Simulation summary

At the LDA level, pyrite-type PdSe$_2$ shows an electronic DOS in a window of about ±0.4 eV centered on the Fermi energy of 0.562 states/eV per atom. At the r²SCAN level, R8 Si (R-3) (+2% biaxial strain in the (0001) plane) (remark: without LO-TO splitting) shows a top zone-centre optical mode of 454 1/cm. Measurements on unstrained Si (diamond, Fd-3m) find a highest zone-centre phonon of 520.2 cm⁻¹ (single crystal, 298 K, Raman scattering). According to GGA-PBEsol, AgCrS$_2$ (No. 12) (biaxially strained by +2.4% in the (001) plane) has a mean atomic volume of 18.4 A^3/atom. In experiments on unstrained AgCrS2 (R3m), the volume is 18.11 Å³/atom (diffraction). At the GGA-PBE level, AlAs$_6$Ga$_5$ (No. 8) shows a mean atomic volume of 23.7 A^3/atom. According to GGA-PBEsol, GeHfSi$_7$Ti$_7$ (No. 6) (at a pressure of 4.5 GPa) has a mean atomic volume of 14.6 A^3/atom. According to GFN1-xTB (tight binding), B2NAs (P3m1) has a mean atomic volume of 9.8 A^3/atom. At the MACE-MPA-0+D3(BJ) (machine-learned potential) level, Sc2GaAlO6 (R3) shows an elastic modulus C$_{44}$ of 88.94 GPa, a ν$_{VRH}$ of 0.287, a polycrystalline longitudinal sound velocity of 8.157 km s⁻¹, a transverse sound velocity v$_t$ of the polycrystalline aggregate of 4.461 km s⁻¹ and a Debye temperature from elastic constants of 681.0 K. According to PBE0, BaK2S2 (P-3m1) (on the lattice of BaAg2S2) has a calculated electronic band gap of 4.24 eV. According to GGA-PBE, Co2PtRh (Cmmm) has a ΔH$_f$ of -0.01 eV atom⁻¹. At the SevenNet-0 (machine-learned potential) level, NbSe$_4$Tl$_3$ (No. 217) (ε$_{biax}$ = +2% in the (110) plane, all other strains zero) shows a strain-induced change in total energy of 2.331 meV atom⁻¹ and an avg. in-plane stress (+ = tension) of 0.559 GPa. According to GW (G0W0 from PBE), Al2AsSb (R3m) has a calculated electronic band gap of 1.15 eV. According to GGA-PBE, Ge$_3$PbSi$_2$ (No. 21) (biaxially strained by +3% in the (010) plane) has an electronic DOS in a window of about ±0.4 eV centered on the Fermi energy of 0.111 states/eV per atom, a strain-induced change in total energy of 12.88 meV atom⁻¹ and an avg. in-plane stress (+ = tension) of 2.619 GPa.